Mo1 Nb1 S6 Ti1 [#156] was studied in HSE06+D3(BJ), where its DOS within ~0.2 eV of E$_F$ equals 0.264 states/eV per atom.
silicon diselenide [#164] was studied in r2SCAN+D3(BJ), where its calculated lowest direct bandgap equals 1.483 eV.
Mg1 Na2 S4 Sn1 [#111] (lattice parameters set to MgAg$_2$SnS$_4$ values) was studied in HSE06, where its average nearest-neighbor distance ⟨d$_{NN}$⟩ equals 2.441 Å and its avg. NN distance at the Na site (4 neighbors) equals 2.606 Å.
Within PET-OMat-S (machine-learned potential), Ni1 Rh1 Ti5 V1 [#25] is found to have a cell volume per atom of 15.0 Å³ per atom.
ScAsO3 [R3m] was studied in r2SCAN+D3(BJ), where its lowest Γ-point phonon frequency excluding acoustic modes (imaginary reported as negative) equals 179.8 1/cm, its one-third of the trace of the high-frequency dielectric tensor equals 3.769, its directionally averaged long-wavelength refractive index equals 1.942 and its birefringence Δn (n$_e$ − n$_o$) equals -0.127.
Fe3 Mn1 Ni1 Pt1 [#25] (under 2.5 GPa) was studied in GAM, where its DOS within ~0.2 eV of E$_F$ equals 0.738 states/eV per atom, its spin polarisation of the electronic states near the Fermi level equals -56.43 % and its max. atomic spin moment m$_s$ equals 3.320 μB.
C5 Hf1 Ti3 W1 [#160] was studied in r2SCAN, where its formation enthalpy equals -0.85 eV per atom.
Within optB88-vdW, S1 Se1 Sn1 [#160] is found to have a DOS within ~0.2 eV of E$_F$ of 0.405 states/eV per atom.
Within r2SCAN, P3 S1 Sc4 [#65] is found to have a lattice parameter a of 7.490 Å, a lattice constant b of 10.58 Å, a lattice constant c of 3.739 Å, a mass density of 3.416 g cm⁻³, an average nearest-neighbor distance ⟨d$_{NN}$⟩ of 2.632 Å and a min. Sc–1NN distance of 2.618 Å.
Ga1 Sn2 V2 [#64] was studied in PBE, where its calculated E$_g$ sampled on the k-grid (possibly larger than the full-zone gap, set to 0 when less than 0.1 eV) equals 0.00 eV.
Nb3InN [Cmcm] was studied in r2SCAN, where its bulk modulus equals 173 GPa.
Mn8 V1 [#139] was studied in PBEsol, where its DOS within ~0.2 eV of E$_F$ equals 1.637 states/eV per atom, its spin polarisation of the electronic states near the Fermi level equals 40.92 % and its max. atomic spin moment m$_s$ equals 1.105 μB.
Within SevenNet-0 (machine-learned potential), Al1 Mg3 Pd4 [#229] is found to have a cell volume per atom of 15.6 Å³ per atom.
Within PBEsol, NaBrF6 [R-3m] is found to have a calculated energy band gap of 3.72 eV.
TiNbGe2Si2 [C2] (-2.4% uniaxial strain along [010]) was studied in r2SCAN, where its cell volume per atom equals 14.9 Å³ per atom.
Ni1 Ru7 [#225] was studied in GFN1-xTB (tight binding), where its longitudinal wave velocity of the polycrystalline aggregate equals 5.534 km s⁻¹, its polycrystalline transverse sound velocity equals 3.241 km s⁻¹ and its Debye temperature from elastic constants equals 445.3 K.
ordered Sn$_{0.5}$Ge$_{0.5}$Se$_{0.5}$Te$_{0.5}$ [#160] ((10-10) plane strained biaxially by +2%, remaining dimensions unchanged) was studied in mBEEF, where its calculated energy band gap equals 0.49 eV.
Within PET-OMAD-S (machine-learned potential), ordered PbSnS$_{0.5}$Te$_{1.5}$ [#47] is found to have a cell volume per atom of 30.5 Å³ per atom.
Within PBEsol, Rb1 Se2 Ti1 [#15] is found to have a cell volume per atom of 31.4 Å³ per atom.
bismuth telluride [#167] was studied in r2SCAN, where its cell volume per atom equals 38.5 Å³ per atom. Experimentally, Bi2Te3 (R-3m) has a volume of 33.87 Å³/atom (diffraction).
C$_6$H$_4$N$_2$Se [#14] (under 6 GPa) was studied in HSE06+D3(BJ), where its lowest Γ-point phonon frequency excluding acoustic modes (imaginary reported as negative) equals 44.12 1/cm.
Au5InS4 [P-1] was studied in PET-OMat-S (machine-learned potential), where its cell volume per atom equals 23.5 Å³ per atom.
Ge1 In1 Te2 [#227] was studied in PET-MAD-S 1.6 (machine-learned potential), where its bulk modulus equals 43 GPa.
Gd2 Pt5 Si2 [#123] was studied in HSE06, where its polycrystalline transverse sound velocity equals 2.005 km s⁻¹ and its Debye temperature from elastic constants equals 259.0 K.
Within PET-OMat-S (machine-learned potential), Cr1 Hf1 N4 Ti2 [#65] (uniaxial [010] strain of -1%) is found to have a strain energy of 1.443 meV atom⁻¹ and a stress along the uniaxial loading direction (positive for tension) of -4.696 GPa.
Within MS0, WTi2Mo2C5 [R3m] is found to have a DOS within ~0.2 eV of E$_F$ of 0.454 states/eV per atom.
Bi1 Hf1 La1 O6 [#149] was studied in PBEsol, where its elastic stiffness constant C$_{33}$ equals 131.8 GPa, its elastic stiffness constant C$_{44}$ equals 55.21 GPa, its Poisson's ratio (Voigt–Reuss–Hill average) equals 0.328, its longitudinal wave velocity of the polycrystalline aggregate equals 4.964 km s⁻¹, its polycrystalline transverse sound velocity equals 2.514 km s⁻¹ and its Debye temperature from elastic constants equals 340.6 K.
N2 O1 Ta1 Y1 [#154] was studied in MACE-MPA-0 (machine-learned potential), where its relative energy vs. the Fmmm polymorph equals -8.21 meV atom⁻¹.
Pd1 Se2 Zr6 [#189] (under 10 GPa) was studied in PBEsol, where its DOS within ~0.2 eV of E$_F$ equals 0.550 states/eV per atom.
manganese aluminum [#123] (moments aligned ↑↑↓) was studied in LDA, where its DOS within ~0.4 eV of E$_F$ equals 0.893 states/eV per atom, its spin polarisation of the electronic states near the Fermi level equals -1.05 %, its max. atomic spin moment m$_s$ equals 2.131 μB and its relative total energy (ferromagnetic start = 0) equals 108.7 meV per Mn atom. In the lab, MnAl (τ, P4/mmm) shows an ordered moment of 1.94 μB (for Mn).
Within PET-OMAD-S (machine-learned potential), Ni4 W1 [#87] ((110)-plane biaxial strain: -3%) is found to have a strain energy of 24.54 meV atom⁻¹ and an average of the two in-plane principal stresses (tension taken as positive) of -12.10 GPa.
Ir2 Ta1 [#181] was studied in r2SCAN, where its cell volume per atom equals 15.7 Å³ per atom.